compound & symmetry & system & experiment & method & remark & result \\
\hline
orthorhombic Ti$_2$NbVN$_4$ & Cmmm, orthorhombic & - & - & PET-MAD-S 1.6 (machine-learned potential) & - & shear modulus (Hill average) 127.7 GPa; Young's modulus (Hill average) 331.5 GPa; Poisson's ratio (Hill average) 0.298; longitudinal speed of sound in a polycrystal 8.328 km/s; transverse speed of sound in a polycrystal 4.467 km/s; elastic Debye temperature 699.1 K \\
wurtzite InN & P6$_3$mc, hexagonal & under uniaxial strain of -0.5% in the [0001] direction & unstrained InN (P63mc): a = 3.53, c = 5.69 Å; unstrained InN (hexagonal, P63mc): density = 6.88 g/cm³ (298 K) & PBEsol & - & lattice constant a 3.546 Å; lattice constant c 5.692 Å; density 6.904 g/cm³; mean distance to the nearest neighbour 2.158 Å; shortest distance from In to its first shell of neighbours 2.158 Å; longest distance from In to its first shell of neighbours 2.164 Å \\
tetragonal TiCu & P4/mmm, tetragonal & cell parameters taken from TiGa & unstrained Cu0.5Ti0.5 (alloy, amorphous): Debye temperature = 326 K (calorimetric, melt-spun ribbon, from low-temperature T^3 term, pulse calorimetry); unstrained TiCu (amorphous): Poisson's ratio = 0.36 (293 K) & MACE-MPA-0 (machine-learned potential) & - & elastic constant C44 54.92 GPa; Poisson's ratio (Hill average) 0.358; longitudinal speed of sound in a polycrystal 4.340 km/s; transverse speed of sound in a polycrystal 2.043 km/s; elastic Debye temperature 273.4 K \\
zinc-blende CdTe & F-43m & - & band gap = 1.5 eV (sphalerite, at Γ) & PBE+SOC & - & computed band gap 0.51 eV \\
trigonal AlNbCN & P3m1, trigonal & - & - & vdW-DF-C09 & doubtful: it includes the strain energy of another functional's geometry & formation energy -0.62 eV/atom \\
tetragonal InAl$_2$N$_3$ & I-4m2, tetragonal & - & - & PBEsol & - & lowest optical phonon at the zone centre (negative if imaginary) 156.6 cm⁻¹; mean lattice thermal conductivity at 300 K 87.27 W/(m K); lattice thermal conductivity across the c axis at 300 K 106.8 W/(m K); mean lattice thermal conductivity at 300 K with a single isotope of each element 87.82 W/(m K) \\
B1 CaO & - & under 4 GPa pressure & CaO (NaCl structure, Fm-3m) at ambient pressure: smallest direct gap = 6.88 eV (2 K, at X) & PBE0@PBE & - & computed smallest direct gap 6.745 eV \\
CaF2-type NiSi$_2$ & - & under 5 GPa pressure & - & PBE & - & density of states within about 0.2 eV of the Fermi level 0.295 states/eV per atom; mean Fermi velocity 6.623 10⁵ m/s \\
cubic CaAl$_6$ & Pm-3m, cubic & - & - & LDA & doubtful: it includes the strain energy of another functional's geometry & formation energy 0.52 eV/atom \\
WMo2Pt & P4/mmm & - & - & PW91 & - & volume 15.7 Å³/atom \\
hexagonal WC & P-6m2 & -1.2% uniaxial strain along [0001] & - & r2SCAN & - & density of states within about 0.2 eV of the Fermi level 0.138 states/eV per atom; energy relative to the unstrained cell 4.547 meV/atom; uniaxial stress, positive in tension -11.62 GPa \\
wurtzite GaN & P6$_3$mc, hexagonal & under uniaxial strain of -3% in the [0001] direction & - & r²SCAN+D3(BJ) & - & energy relative to the unstrained cell 11.67 meV/atom; uniaxial stress, positive in tension -10.37 GPa \\
tetragonal AlB$_3$N$_4$ & P-4m2, tetragonal & (100) plane strained biaxially by -1.5% & - & PBE+D3(BJ) & - & volume 6.7 Å³/atom \\
fluorite-type PtSn$_2$ & Fm-3m, cubic & - & - & PBEsol & - & elastic constant C44 23.70 GPa; Poisson's ratio (Hill average) 0.382; longitudinal speed of sound in a polycrystal 3.652 km/s; transverse speed of sound in a polycrystal 1.593 km/s; elastic Debye temperature 189.9 K \\
cubic ZrCd$_2$Al & Fm-3m, cubic & - & - & PBEsol & without LO-TO splitting & highest zone-center phonon frequency 184 cm-1 \\
RuMo & R-3m & - & - & SevenNet-l3i5 (machine-learned potential) & - & volume 14.9 Å³/atom \\
tetragonal ordered PbSe$_{0.5}$S$_{0.5}$ & P4/mmm, tetragonal & - & - & PBEsol & - & shear modulus (Hill average) 30.64 GPa; Young's modulus (Hill average) 77.84 GPa; highest zone-centre vibration of the computed cell 104.5 cm⁻¹; energy of mixing from PbSe and PbS in the Fm-3m structure 13.16 meV/atom; Poisson's ratio (Hill average) 0.270; longitudinal speed of sound in a polycrystal 3.481 km/s \\
antifluorite Rb$_2$Te & Fm-3m, cubic & under uniaxial strain of -1% in the [001] direction & - & r2SCAN & - & energy relative to the unstrained cell 0.253 meV/atom; uniaxial stress, positive in tension -0.150 GPa \\
tetragonal TaAl & P4/mmm, tetragonal & - & - & PBE & - & resistivity times mean free path, ρλ (in the basal plane) 15.88 10⁻¹⁶ Ω m²; resistivity times mean free path, ρλ (along c) 9.384 10⁻¹⁶ Ω m² \\
ScAgSe2 & P-3m1 & - & - & PBEsol & - & lowest optical phonon at the zone centre (negative if imaginary) 63.21 cm⁻¹; mean lattice thermal conductivity at 300 K 1.220 W/(m K); lattice thermal conductivity across the c axis at 300 K 1.361 W/(m K); lattice thermal conductivity along the c axis at 300 K 0.938 W/(m K); mean lattice thermal conductivity at 300 K with a single isotope of each element 1.222 W/(m K) \\
Hf2TiC2N & P3m1 & - & - & PBEsol & - & elastic constant C33 507.9 GPa; elastic constant C44 202.7 GPa; Drude plasma energy (mean over directions) 5.016 eV; Drude plasma energy (in the basal plane) 5.346 eV; Drude plasma energy (along c) 4.279 eV; resistivity times mean free path, ρλ (mean over directions) 14.16 10⁻¹⁶ Ω m² \\
orthorhombic ordered Si$_{0.5}$Ge$_{0.25}$Sn$_{0.25}$ & Pmm2, orthorhombic & - & - & PBEsol & without LO-TO splitting & highest zone-center phonon frequency 447 cm-1 \\
B1 LiH & - & under 20 GPa pressure & LiH (cF8, Fm-3m) at ambient pressure: a = 4.09 Å; LiH (cubic, Fm-3m) at ambient pressure: density = 0.78 g/cm³ (298 K) & PBEsol & - & lattice constant a 3.581 Å; density 1.150 g/cm³; mean distance to the nearest neighbour 1.790 Å; shortest distance from H to its first shell of neighbours 1.790 Å; longest distance from H to its first shell of neighbours 1.790 Å; change in volume -26.79 % \\
rhombohedral ordered Ga$_{0.25}$Sc$_{0.25}$Al$_{0.5}$N & R-3m, rhombohedral & - & - & PBE & - & formation energy -1.03 eV/atom \\
Al2AsSb & P-4m2 & - & - & PBE+D3(BJ) & - & volume 25.8 Å³/atom \\
ZrTaCN & P3m1 & - & - & WC & - & density of states within about 0.2 eV of the Fermi level 0.210 states/eV per atom; mean Fermi velocity 5.219 10⁵ m/s \\
trigonal In$_2$AlP$_3$ & P-3m1, trigonal & - & - & PBEsol & - & formation energy -0.12 eV/atom \\
B4 MgO & - & cell parameters taken from ZnO & unstrained MgO (Fm-3m): band gap = 7.8 eV & mBJ & - & computed smallest direct gap 5.937 eV \\
zinc-blende ZnSe & F-43m, cubic & - & band gap = 2.6 eV (300 K) & HSE06@PBE & - & computed band gap 2.39 eV \\
trigonal SrZn$_2$N$_2$ & P-3m1, trigonal & - & - & PET-OMAD-S (machine-learned potential) & - & shear modulus (Hill average) 82.28 GPa; Young's modulus (Hill average) 201.0 GPa; elastic constant C11 222.2 GPa; elastic constant C12 56.76 GPa; elastic constant C13 73.87 GPa; elastic constant C33 231.2 GPa \\
rhombohedral ordered Si$_{0.5}$Sn$_{0.5}$ & R-3m, rhombohedral & - & - & PET-OMAD-S (machine-learned potential) & without LO-TO splitting & highest zone-center phonon frequency 403 cm-1 \\
WMoCSi & Pmm2 & - & - & PBEsol & - & Poisson's ratio (Hill average) 0.311; longitudinal speed of sound in a polycrystal 6.311 km/s; transverse speed of sound in a polycrystal 3.308 km/s; elastic Debye temperature 472.2 K \\